{"compound": "orthorhombic Ag1 Pu1 Rb1 Se3", "space_group": "Cmcm", "method": "HSE", "calculated VBM–CBM gap [eV]": 0.95}
{"compound": "tetragonal Br7 Cs2 Mg2 Rb1", "space_group": "I4/mmm", "method": "HSE", "calculated VBM–CBM gap [eV]": 4.50}
{"compound": "orthorhombic Ga1 Mo4 Se8", "space_group": "Imm2", "method": "HSE", "calculated VBM–CBM gap [eV]": 0.90}
{"compound": "trigonal Fe2 Ga1 Li3 O6", "space_group": "P3̄m1", "method": "HSE", "calculated VBM–CBM gap [eV]": 2.75}
{"compound": "Pd8AgAs2", "space_group": "Cm", "method": "r²SCAN", "calculated VBM–CBM gap [eV]": 0.00}
{"compound": "AuAlSe2", "space_group": "C2", "method": "HSE", "calculated VBM–CBM gap [eV]": 2.47}
{"compound": "monoclinic Cu1 F6 Sr1 Zn1", "space_group": "C2", "method": "HSE", "calculated VBM–CBM gap [eV]": 4.76}
{"compound": "tetragonal Cd1 Rb2 Sn1 Te4", "space_group": "I4̄2m", "method": "HSE", "calculated VBM–CBM gap [eV]": 1.51}
{"compound": "monoclinic F1 N1 Na1", "space_group": "P2₁/c", "method": "HSE", "calculated VBM–CBM gap [eV]": 6.30}
{"compound": "tetragonal Br1 I2 K7 O2", "space_group": "I4/mmm", "method": "HSE", "calculated VBM–CBM gap [eV]": 2.40}
{"compound": "Cs2NpBr2Cl4", "space_group": "I4/mmm", "method": "HSE", "calculated VBM–CBM gap [eV]": 3.44}
{"compound": "monoclinic Cd1 Na1 S3 Sb1", "space_group": "C2/c", "method": "HSE", "calculated VBM–CBM gap [eV]": 2.38}
{"compound": "orthorhombic La4 Ni1 Pt3", "space_group": "Pmm2", "method": "r²SCAN", "calculated VBM–CBM gap [eV]": 0.00}
{"compound": "triclinic C₁₀H₁₄N₂O₄S", "space_group": "P1̄", "method": "r2SCAN+rVV10", "calculated VBM–CBM gap [eV]": 3.33}
{"compound": "cubic Br6 Ca1 Ge1 Rb2", "space_group": "Fm3̄m", "method": "HSE", "calculated VBM–CBM gap [eV]": 4.05}
{"compound": "tetragonal Ru2 Si1 Ti1", "space_group": "P4/mmm", "method": "HSE", "calculated VBM–CBM gap [eV]": 0.00, "lab value": "Ru2 Si1 Ti1 (Fm-3m): band gap = 0.24 eV (polycrystal)"}
{"compound": "NiRhP6", "space_group": "C2/m", "method": "r²SCAN", "calculated VBM–CBM gap [eV]": 0.00}
{"compound": "rhombohedral La1 S2 Tl1", "space_group": "R3̄m", "method": "HSE", "calculated VBM–CBM gap [eV]": 2.58}
{"compound": "hexagonal Co1 S8 V3", "space_group": "P6₃mc", "method": "HSE", "calculated VBM–CBM gap [eV]": 0.00}
{"compound": "FeNi2AuN", "space_group": "P4/mmm", "method": "HSE", "calculated VBM–CBM gap [eV]": 0.00}
{"compound": "Fr2NaLaBr6", "space_group": "Fm-3m", "method": "r2SCAN+rVV10", "calculated VBM–CBM gap [eV]": 4.58}
{"compound": "monoclinic Ni2 Rh1 Zn2", "space_group": "C2/m", "method": "r²SCAN", "calculated VBM–CBM gap [eV]": 0.00}
{"compound": "monoclinic Cl5 K1 Mg1 Zn1", "space_group": "C2/c", "method": "HSE", "calculated VBM–CBM gap [eV]": 6.04}
{"compound": "orthorhombic Fe1 Mg3 O4", "space_group": "Fmmm", "method": "HSE", "calculated VBM–CBM gap [eV]": 3.33}